DFT results

[HSE06] Bi2 Ge2 Se5, two-dimensional crystal, biaxially strained in plane by +1% (remark: doubtful: the cell may not be fully relaxed): calculated direct band gap = 1.165 eV, avg. in-plane σ_2D (tension > 0) = 1.728 N/m
[GW (G₀W₀@PBE)] wurtzite lithium bromide: calculated direct band gap = 7.397 eV; vs observed: LiBr (rock salt, Fm-3m): band gap = 7.6 eV (mostly low-temperature values)
[HSE06] B1 In1 Na2 O4 (I-4): calculated direct band gap = 4.440 eV, direction-averaged hole mass m_h (harmonic mean) = 2.836 m_0
[PBEsol+D3(BJ)] silver bismuth gallium selenide (Ag3BiGa2Se6) (I-4): calculated direct band gap = 1.083 eV
[PBEsol] magnesium zinc telluride (MgZnTe2) (Pmn21), +3% strain along [100], no Poisson relaxation: calculated direct band gap = 1.534 eV
[LDA] calcium thioaluminate (I422), uniaxial [100] strain of +1.6%: calculated direct band gap = 3.459 eV; vs observed: CaAl2S4 (Fddd): optical gap = 4.83 eV (at 13 K, by optical absorption, on a single crystal)
[sX-LDA] In1 Sb1 Se2 (C2/m): calculated direct band gap = 0.651 eV
[rSCAN] Ga3 In2 P4 Sb1 (Cm): calculated direct band gap = 1.028 eV
[r2SCAN0] tetragonal BIT: calculated direct band gap = 4.775 eV, median optical transition energy = 8.252 eV
[HSE06] half-Heusler TiPtGe (F-43m), uniaxial [110] strain of +1.5%: calculated direct band gap = 2.502 eV, direction-averaged hole mass m_h (harmonic mean) = 0.594 m_0, strain energy per atom = 2.447 meV/atom, σ_uniaxial (tensile > 0) = 3.037 GPa
[r2SCAN+rVV10] potassium lithium chromium oxide (KLiCrO4) (I-4), biaxially strained by +2% in the (001) plane, cell otherwise fixed: calculated direct band gap = 3.399 eV
[PBEsol] scandium carbide (Sc4C3) (I-43d), (001)-plane biaxial strain: +0.5%: calculated direct band gap = 0.194 eV
[HSE06] cadmium lead oxide (Cd2PbO4) (Pbam): calculated direct band gap = 1.230 eV
[LDA] alpha-boric oxide (P3121), uniaxial [0001] strain of -3%: calculated direct band gap = 6.440 eV
[HISS] C18H12N4 (P-1), at a pressure of 2 GPa: calculated direct band gap = 2.380 eV
[PBE0-1/3] MgO (R3m): calculated direct band gap = 6.740 eV; vs observed: MgO (Fm-3m): band gap = 7.67 eV (ground-state structure, not zinc-blende)
[HLE16] half-Heusler TiNiGe, uniaxial [111] strain of +0.8%: calculated direct band gap = 0.905 eV
[LDA] Ba1 Bi4 Ca3 H4 Mg4 (I4mm) (remark: doubtful: the gap is so narrow that the bands may be crossed or inverted): calculated direct band gap = 0.081 eV
[evGW0@PBEsol] molybdenum(IV) telluride (P-6m2), at a pressure of 2 GPa: calculated direct band gap = 1.477 eV, median optical transition energy = 3.728 eV; vs observed: MoTe2 (P63/mmc): smallest direct gap = 1.06 eV (roughly, as the A exciton's energy, at an unstated temperature, by spectroscopic ellipsometry, on exfoliated multilayer flakes)
[r2SCAN+D3(BJ)] carbon disulphide (Cmce), at a pressure of 1 GPa: calculated direct band gap = 2.968 eV
[HSE06] Cd3 Mg2 S3 Se2 (Imm2), uniaxial [001] strain of +0.5%: calculated direct band gap = 2.352 eV, strain energy per atom = 0.039 meV/atom, σ_uniaxial (tensile > 0) = 0.139 GPa
[HSE06] strontium zirconium titanium oxide (Sr2ZrTiO6) (P4/mmm): calculated direct band gap = 3.702 eV
[HLE17] cesium potassium indium fluoride (CsKIn2F6) (R3), (10-10)-plane biaxial strain: +2.4%: calculated direct band gap = 3.943 eV
[SCC-DFTB+LJ (tight binding)] C7H8S (P21), at a pressure of 6 GPa: calculated direct band gap = 4.165 eV